Crystal  Symmetry  System  Theory  Remark  Atomic volume [A^3/atom]  measured
MoP  I41md  -  SOGGA11  -  14.6  MoP (P-6m2): volume 14.35 Å³/atom (diffraction)
MnNi2  C2/m  -  DFT-PBEsol  -  11.0  -
CaLaAuGa  P42/mmc  -  DFT-PBEsol  -  24.6  -
Zr2GeSb3  P-4m2  -  DFT-PBEsol  -  22.0  -
W2GaC  R-3m  -  HSE12s  -  13.1  -
AgAu5In4Sb4  P-1  at 3 GPa  DFT-r2SCAN  -  23.2  -
CaH2  P42/mnm  -  MACE-MPA-0 (machine-learned potential)  -  15.5  CaH2 (Pnma): volume 11.98 Å³/atom (diffraction)
BaRu3Ni2  P6/mmm  -  DFT-PBEsol  -  16.2  -
Mn3Ga  P63/mmc  -  r2SCAN+rVV10  doubtful  14.1  -
AgZnIn2  R-3m  +2.4% isotropic strain within the (0001) plane  r2SCAN+rVV10+SOC  -  20.7  -
LiLu2OsO6  P21/c  -  SevenNet-0 (machine-learned potential)  -  11.3  -
TiWPt2Al4  Pmm2  -1% isotropic strain within the (001) plane  DFT-r2SCAN  -  15.0  -
Ba2IrAuIn4  Amm2  -  PET-OMat-S (machine-learned potential)  -  28.2  -
beta-oxygen (O)  -  at p = 0.5 GPa  r2SCAN+D3(BJ)  doubtful: the pseudopotential, basis or grid may have caused an error  15.9  -
rock-salt TaC  Fm-3m  -  HSE12  -  11.0  volume 11.04 Å³/atom (diffraction)
Sc2NaAgTe4  Ima2  -  DFT-PBEsol  -  26.6  -
Zr8Rh  I4/mmm  -  rVV10  -  22.0  -
Ag2B  P63/mmc  -  DFT (LDA)  -  13.3  -
Zr2Ag  Cmmm  -  DFT-PBEsol  -  20.0  Zr2Ag (I4/mmm): volume 21.08 Å³/atom (diffraction)
Hf4SnSe5Te5  P3m1  -  rev-vdW-DF2  -  27.8  -
VWZn  P3m1  -1% biaxial strain in the (11-20) plane  BEEF-vdW  -  14.5  -
SrHOCl  P3m1  -  DFT-r2SCAN  -  18.4  -
C15H7Cl2N4O2  P21/c  at p = 0.5 GPa  r2SCAN+D4  -  11.0  C15H7Cl2N4O2 (P21/c) at ambient pressure: volume 11.85 Å³/atom (293 K, diffraction)
AlN  Fm-3m  -  DFT-PBEsol  -  8.3  AlN (P63mc): volume 10.43 Å³/atom (diffraction)